crystal & space group & system & theory & remark & result & experiment \\
\hline
Sr2RhMnN & P4/mmm & - & MACE-MPA-0 (machine-learned potential) & - & volume 23 Å³ per atom & - \\
Ni$_{3}$Rh$_{4}$ & Cm & - & DFT (r2SCAN) & - & density of states within about 0.2 eV of the Fermi level 1.208 states/eV per atom; spin polarisation near the Fermi level -18.48 %; largest spin moment on one atom 0.894 μB & - \\
Cu$_{2}$MgSiSSe$_{3}$ & Cm & - & DD-r2SCANH & - & calculated band gap 2.5 eV & - \\
Cu$_{6}$Ca$_{2}$P$_{5}$ & I4/mmm & -1.6% (001) biaxial strain & CHGNet 0.3.0 (machine-learned potential) & - & energy relative to the unstrained cell 2.318 meV/atom; mean in-plane stress, positive in tension -1.458 GPa & - \\
SrY2Te4 & P2/m & - & WC & - & calculated band gap 0.4 eV & - \\
TiBa$_{6}$O$_{8}$ & Fm$\bar{3}$m & - & SevenNet-l3i5 (machine-learned potential) & without LO-TO splitting & highest zone-center phonon frequency 509 cm⁻¹ & - \\
Ir$_{3}$Te$_{4}$ & R$\bar{3}$m & -0.8% (11$\bar{2}$0) biaxial strain & DFT-PBEsol & - & volume 23 Å³ per atom & - \\
antimony(III) telluride & R$\bar{3}$m & -0.75% (10$\bar{1}$0) biaxial strain & r2SCAN+D3(BJ) & - & lattice constant c 58.46 Å; density 6.640 g/cm³; mean distance to the nearest neighbour 3.010 Å; shortest distance from Sb to its first shell of neighbours 2.971 Å; longest distance from Sb to its first shell of neighbours 3.185 Å; strain normal to the (10-10) plane 1.161 % & unstrained Sb2Te3 (rhombohedral, R-3m): density 6.5 g/cm³ \\
silver hydrogen fluoride & P6$_{3}$/mmc & - & DFT-PBEsol & - & volume 14 Å³ per atom & - \\
Rh$_{6}$VNb & P$\bar{6}$m2 & constrained to the NbVNi$_{6}$ lattice & DFT (r2SCAN) & - & density of states within about 0.2 eV of the Fermi level 0.470 states/eV per atom & - \\
Ga$_{2}$NAs & R3m & +0.8% (0001) biaxial strain & SevenNet-0 (machine-learned potential) & - & energy relative to the unstrained cell 0.920 meV/atom; mean in-plane stress, positive in tension 1.035 GPa & - \\
GaCrCo$_{2}$O$_{6}$ & R3 & - & hybrid DFT (HSE06) & - & largest spin moment on one atom 2.821 μB; median energy of the optical transitions 4.678 eV & - \\
diindium tritelluride & P3m1 & - & r2SCAN+D3(BJ) & - & density of states within about 0.2 eV of the Fermi level 0.307 states/eV per atom; energy relative to the F-43m structure 209.4 meV/atom & - \\
GaMnInBr$_{6}$ & P312 & - & B3LYP & - & net magnetic moment 0.6 μB per atom & - \\
InCuNi$_{2}$ & P4/mmm & - & SCAN+rVV10 & doubtful & mean Fermi velocity 4.074 10⁵ m/s & - \\
C$_{7}$H$_{8}$N$_{4}$Te & P2$_{1}$ & - & MACE-MPA-0+D3(BJ) (machine-learned potential) & - & bulk modulus 18 GPa & - \\
sulphur & C2/m & at 6 GPa & rev-vdW-DF2 & - & density 2.863 g/cm³; mean distance to the nearest neighbour 1.891 Å; mean distance from the S site to its first shell of neighbours 1.891 Å & S (octahedral (orthorhombic), Fddd) at ambient pressure: density 2.07 g/cm³ (273 K) \\
ScInGaAlAs4 & Pm & at 2 GPa & DFT (r2SCAN) & - & volume 25 Å³ per atom & - \\
Ni$_{5}$GeAs & P4/mmm & - & PET-OMat-S (machine-learned potential) & - & formation energy -0.3 eV per atom & - \\
Sn$_{2}$Cd$_{2}$MgSe$_{5}$ & R3m & ordered R3m structure with 20% unlike-atom pairs & DFT-PBEsol & - & density of states within about 0.4 eV of the Fermi level 0.084 states/eV per atom & - \\
MoNb$_{2}$Se$_{4}$Te$_{2}$ & P$\bar{6}$m2 & - & hybrid DFT (HSE06) & doubtful: it includes the strain energy of another functional's geometry & formation energy -0.8 eV per atom & - \\
Ga$_{2}$Ag$_{7}$ & P$\bar{3}$m1 & - & PET-OMat-S (machine-learned potential) & - & bulk modulus 80 GPa & - \\
Ni2Ru & P2/m & on the lattice of Ni2Cu & PBEsol+DMFT & - & largest lasting moment of a d shell in the paramagnet 0.216 μB; largest instantaneous moment of a d shell 1.548 μB; mass enhancement of the quasiparticles 1.521 & - \\
PdPtIr$_{2}$ & P4/mmm & - & SevenNet-l3i5 (machine-learned potential) & - & lowest optical phonon at the zone centre (negative if imaginary) 72.20 cm⁻¹ & - \\
NaLiMgZrSe4 & P2/m & -1.5% uniaxial strain along [100] & DFT (r2SCAN) & - & calculated smallest direct gap 0.825 eV & - \\
Pb$_{3}$Ru$_{2}$La$_{3}$ & C2/m & - & DFT-PBEsol & - & density of states within about 0.2 eV of the Fermi level 0.600 states/eV per atom; shear modulus (Hill average) 30.74 GPa; Young's modulus (Hill average) 80.68 GPa; Poisson's ratio (Hill average) 0.312; longitudinal speed of sound in a polycrystal 3.371 km/s; transverse speed of sound in a polycrystal 1.762 km/s & - \\
fct PtCo & - & sheared by +3.38% between the [100] and [001] axes & SOGGA & - & density of states within about 0.2 eV of the Fermi level 1.091 states/eV per atom; mean Fermi velocity 3.867 10⁵ m/s; spin polarisation near the Fermi level -60.47 %; largest spin moment on one atom 1.797 μB; energy relative to the unstrained cell 7.344 meV/atom; shear stress 5.434 GPa & PtCo (P4/mmm): ordered moment 1.7 μB (for Co, on a powder) \\
SeO3 & P-421c & at 4 GPa & rev-vdW-DF2 & - & volume 13 Å³ per atom & SeO3 (P-421c) at ambient pressure: volume 15.32 Å³/atom (diffraction) \\
Mn3Ni7 & C2/m & - & hybrid DFT (HSE06) & not the ground state & net magnetic moment 1.7 μB per atom & - \\
Ta2RuAl3 & P63/mmc & - & DFT (r2SCAN) & - & volume 15 Å³ per atom & - \\
ScGe$_{2}$SbTe$_{5}$ & P3m1 & +2% (0001) biaxial strain & mBEEF & - & calculated smallest direct gap 0.442 eV & - \\
Al$_{2}$Zn$_{2}$Ti$_{2}$Hf & C2/m & +0.75% (001) biaxial strain & DFT (r2SCAN) & doubtful: the average over energy may be far from the value at the Fermi level itself, and can even change the other way & density of states within about 0.4 eV of the Fermi level 0.697 states/eV per atom & - \\